DFT results

formula & symmetry & system & theory & volume [Å³/atom] & expt. \\
\hline
ThAl & Cmcm & - & DFT (r2SCAN) & 26.9 & - \\
intermetallic Fe$_{14}$CoNi & Cmmm, orthorhombic & biaxial ε$_{∥}$ = +1%, (001) plane & DFT-PBEsol & 11.1 & - \\
intermetallic Li$_{3}$Ag$_{3}$Sn$_{2}$ & Pmm2, orthorhombic & biaxial ε$_{∥}$ = +1%, (001) plane & PET-OMAD-S (machine-learned potential) & 17.5 & - \\
Ge1 Ni1 Ru1 Si1 & Pm, monoclinic & - & DFT-PBE & 13.7 & - \\
KCoO2 & I-4 & +1.5% biaxial strain in the (001) plane & DFT-PBE & 15.2 & unstrained KCoO2 (P4/nmm): volume = 14.36 Å³/atom (diffraction) \\
tungsten molybdenum nitride W$_{2}$MoN$_{3}$ & P3m1, trigonal & biaxial ε$_{∥}$ = +2%, (0001) plane & AM05 & 11.8 & - \\
Hf2N & P42/mnm & - & DFT-PBEsol & 15.1 & - \\
BaCdPF & P4/nmm & - & WC & 21.5 & - \\
cobalt gold silicide CoAuSi$_{4}$ & R-3m, rhombohedral & biaxial ε$_{∥}$ = +1.6%, (10-10) plane & DFT-PBE & 15.6 & - \\
palladium platinum telluride PdPtTe$_{2}$ & P-3m1, trigonal & -1.2% strain applied along the [1-100] axis & DFT-PBEsol & 21.1 & - \\
Al4 Cu1 Nb1 Ru1 Ti1 & P-4m2, tetragonal & -1.5% strain applied along the [100] axis & PET-OMAD-S (machine-learned potential) & 14.7 & - \\
hexagonal WC & - & biaxial ε$_{∥}$ = -3%, (0001) plane & DFT-PBE & 10.0 & unstrained WC (P-6m2): volume = 10.32 Å³/atom (diffraction) \\
intermetallic TiTa$_{3}$Mo$_{4}$ & Cmm2, orthorhombic & biaxial ε$_{∥}$ = +0.5%, (010) plane & EAM (force field) & 16.7 & - \\
Al1 As1 Ga3 P3 & R3m, rhombohedral & biaxial ε$_{∥}$ = -3%, (11-20) plane & GFN1-xTB (tight binding) & 21.5 & - \\
potassium lanthanum titanium oxide KLaTi$_{2}$O$_{6}$ & Amm2, orthorhombic & at 4 gigapascals & DFT-PBE & 12.0 & - \\
Ti3W2VN6 & Amm2 & - & PET-OMat-S (machine-learned potential) & 9.6 & - \\